Computed values

DFT-PBEsol gives Ti2CrCN2 (space group No. 42) (at 12 GPa) a cell volume per atom of 8.8 A^3/atom.
SevenNet-0 (machine-learned potential) predicts that Ba2ZrO2Se2 (space group No. 139) has a cell volume per atom of 23.2 A^3/atom.
Experiment gives BaTiO3 (Pm-3m) a volume of 12.86 Å³/atom (diffraction). OFR2 gives cubic BaTiO3 a cell volume per atom of 12.6 A^3/atom.
rev-vdW-DF2 gives scandium sulfide (Sc4S3) (space group No. 166) a computed VBM–CBM gap of 0.00 eV.
vdW-DF2 gives Mg4RhPd2Ag (space group R-3m) (+3% biaxial strain in the (11-20) plane) a DOS near EF (about ±0.2 eV) of 0.410 states/eV per atom.
DFT (LDA) predicts that aluminum tantalum niobium oxide (Al2TaNbO8) (space group No. 8) (remark: doubtful: it includes the strain energy of another functional's geometry) has a heat of formation of -3.24 eV/atom.
rVV10 gives GeH3BrClF (space group Pnma) a computed VBM–CBM gap of 2.19 eV.
rVV10 gives C16H22N2O4S (space group No. 1) (at 4 GPa) a computed min. direct gap of 1.224 eV.
WC gives lithium strontium selenide (Li2SrSe2) (space group No. 164) a Debye temperature from elastic wave velocities of 309.8 K.
DFT-PBEsol gives the Ru-Co-Cu-Al compound Ru4CoCu3Al8 (space group No. 38) a heat of formation of -0.53 eV/atom.
DFT-PBEsol predicts that the Fe-Co-Al compound FeCo5Al2 (space group No. 139) has a DOS near EF (about ±0.2 eV) of 0.899 states/eV per atom, a spin polarization near the Fermi level of -57.16 % and a largest atomic spin magnetic moment of 2.672 Bohr magnetons.
DFT-PBEsol predicts that tungsten ruthenium sulfide (W3RuS4) (space group No. 2) has a computed VBM–CBM gap of 0.00 eV.
PET-OMat-S (machine-learned potential) gives the Sc-Ni-Pt-Cu compound Sc4NiPt2Cu (space group No. 166) a lowest optical phonon frequency at Γ (imaginary shown as negative) of 55.26 1/cm.
r2SCAN+SOC predicts that LuNiGa5 (space group P4/mmm) (+3% biaxial strain in the (001) plane) has a DOS near EF (about ±0.2 eV) of 0.354 states/eV per atom, an energy relative to the unstrained structure of 15.10 meV per atom and an average of the two in-plane principal stresses (tension taken as positive) of 4.725 GPa.
r2SCAN50 gives stannite Cu2HgSiTe4 (space group I-42m) (+2% uniaxial strain along [100]) a computed min. direct gap of 2.891 eV.
In experiments on unstrained As2S3 (amorphous), the optical gap is 2.4 eV (298 K, Tauc gap, approximate, optical absorption). rev-vdW-DF2 gives As2S3 (space group No. 2) (+2% biaxial strain in the (001) plane, other dimensions held) a computed VBM–CBM gap of 1.60 eV.